Computed values

B3LYP gives rutile magnesium fluoride (space group P4_2/mnm) a length of lattice vector a of 4.659 angstrom and a lattice parameter c of 3.063 angstrom. In the lab, it shows a = 4.623, c = 3.052 Å (tetragonal, 298 K).
r2SCANh gives RbPSe6 (space group Pca2_1) a length of lattice vector a of 11.969 angstrom, a b of 6.991 angstrom and a lattice parameter c of 11.705 angstrom. As measured, it has a = 11.776, b = 6.858, c = 11.46 Å (293 K, diffraction, on the paper's own axes).
revPBE gives Heusler AlHfNi2 (space group Fm-3m) a formation energy per atom of -0.61 eV atom⁻¹. In the lab, it shows a formation enthalpy of -232.8 kJ/mol (high-temperature direct synthesis calorimetry).
rev-vdW-DF2 gives YCu2 (space group Imma) a mean atomic volume of 17.7 Å^3/atom. When it is measured, the volume is 18.07 Å³/atom (diffraction).
DFT (PBE) predicts that Mo (molybdenum) (space group Im-3m) has a magnetic moment per atom of 0.00 μB per atom.
DFT (PBE) gives Ba2RbP5O15 (space group Pc) a mean atomic volume of 15.8 Å^3/atom. As measured, it has a volume of 14.94 Å³/atom (173 K, diffraction).
revPBE+D3 gives graphite (carbon) (space group P6_3/mmc) a length of lattice vector a of 2.471 angstrom and a lattice parameter c of 6.413 angstrom. In experiments on it, a = 2.46, c = 6.7 Å (hexagonal).
SCAN gives alpha-beryllium hydride (space group Ibam) a bulk modulus B0 of 27 GPa.
DFT (PBEsol) gives AgInTe2 (space group I-42d) a length of lattice vector a of 6.432 angstrom and a lattice parameter c of 12.763 angstrom. Experimentally, it has a = 6.42, c = 12.59 Å (chalcopyrite, 298 K).
PBE+D3 gives half-Heusler titanium nickel tin a longitudinal velocity of sound of 5.65 km/s, a transverse sound velocity of 3.17 km/s and a θ_Debye of 409 K. Measurements on TiNiSn (F-43m) find a Debye temperature of 417 K (calorimetric, low-temperature specific heat).
BLYP predicts that Sn4Ni3 (space group C2/m) has a formation energy per atom of -0.05 eV atom⁻¹. In the lab, it shows a formation enthalpy of -168 kJ/mol (298 K).
vdW-DF3-opt2 predicts that PbAlO(BO3) (space group Pnma) has a length of lattice vector a of 6.833 angstrom, a b of 5.769 angstrom and a lattice parameter c of 8.200 angstrom. In the lab, it shows a = 6.921, b = 5.713, c = 8.021 Å (295 K, powder neutron diffraction, on the paper's own axes).
r2SCANh predicts that MnPSe3 (manganese phosphorus triselenide) (space group R-3) has a length of lattice vector a of 6.397 angstrom and a lattice parameter c of 20.998 angstrom. In experiments on MnPSe3 (R-3), a = 6.387, c = 19.996 Å (rhombohedral layered van der Waals, hexagonal setting, diffraction).
r2SCAN+rVV10 gives VAu2 (space group Cmcm) a cohesive energy of 4.35 eV atom⁻¹.
revPBE+D3 gives LiCaAlF6 (space group P-31c) a formation energy per atom of -3.53 eV atom⁻¹.
PBE+D3 predicts that Heusler GaVMn2 (space group Fm-3m) has a mean atomic volume of 11.9 Å^3/atom. In the lab, it shows a volume of 14.15 Å³/atom (diffraction).